Al<sub>4</sub>FeCr [P4/mmm]; DFT-r2SCAN; calculated E<sub>g</sub>: 0.00 eV
rocksalt CaTe; an optimally tuned hybrid with spin-orbit coupling; calculated E<sub>g</sub>: 2.68 eV [observed: optical gap 4.1 eV]
TlGaO2 [Ima2]; DFT-HSE06; calculated E<sub>g</sub>: 3.12 eV
Cu<sub>3</sub>KO<sub>2</sub> [P-3m1]; r2SCAN+rVV10; calculated E<sub>g</sub>: 1.57 eV
B2O3 [Cc]; DD-RSH-CAM; calculated E<sub>g</sub>: 10.98 eV [observed: B2O3 (amorphous): optical gap 7.2 eV]
BAsSe3 [C2/m]; DD-r2SCANH with spin-orbit coupling; calculated E<sub>g</sub>: 1.01 eV
Cu<sub>3</sub>K<sub>3</sub>SeS<sub>2</sub> [Cmcm]; DFT-HSE06; calculated E<sub>g</sub>: 1.63 eV
Ba2AuAs [Cmcm]; DFT-HSE06; calculated E<sub>g</sub>: 0.00 eV
Au<sub>3</sub>GdO<sub>6</sub> [C2/m]; DFT-r2SCAN; calculated E<sub>g</sub>: 1.21 eV
GaZnON [Pmc2<sub>1</sub>]; DFT-HSE06; calculated E<sub>g</sub>: 1.79 eV
half-Heusler ScNiBi [F-43m]; DFT-HSE06; calculated E<sub>g</sub>: 0.26 eV
LaB<sub>3</sub>O<sub>6</sub> [P6<sub>3</sub>]; G0W0 with spin-orbit coupling; calculated E<sub>g</sub>: 8.93 eV
Pt<sub>2</sub>PdP<sub>6</sub> [P2<sub>1</sub>/c]; DFT-HSE06; calculated E<sub>g</sub>: 1.11 eV
Ni12O13 [R-3]; DFT-r2SCAN; calculated E<sub>g</sub>: 0.00 eV
zincblende BAs; an optimally tuned hybrid with spin-orbit coupling; calculated E<sub>g</sub>: 1.85 eV [observed: band gap 1.81 eV (cubic)]
LuBO<sub>3</sub> [Cmcm]; DFT-HSE06; calculated E<sub>g</sub>: 7.34 eV
WAl<sub>2</sub>SiON<sub>4</sub> [P6<sub>3</sub>mc]; DFT-HSE06; calculated E<sub>g</sub>: 1.87 eV
GaHf<sub>2</sub>CN<sub>5</sub> [P-6m2]; DFT-HSE06; calculated E<sub>g</sub>: 3.16 eV
GaGe<sub>2</sub>Si<sub>2</sub>As [P3m1]; an optimally tuned hybrid with spin-orbit coupling; calculated E<sub>g</sub>: 1.24 eV
SbB<sub>3</sub>N<sub>3</sub> [P-3]; DFT-HSE06; calculated E<sub>g</sub>: 1.43 eV
Sc4Co2Cd2In3 [P2/m]; DFT-r2SCAN; calculated E<sub>g</sub>: 0.00 eV
TlPbTa<sub>3</sub>O<sub>10</sub>TeF<sub>2</sub> [Cmc2<sub>1</sub>]; DFT-HSE06; calculated E<sub>g</sub>: 5.06 eV
Mo<sub>2</sub>SiO<sub>8</sub> [C2]; DFT-HSE06; calculated E<sub>g</sub>: 2.81 eV
YCs<sub>3</sub>Sb<sub>2</sub> [Ibam]; DFT-HSE06; calculated E<sub>g</sub>: 1.31 eV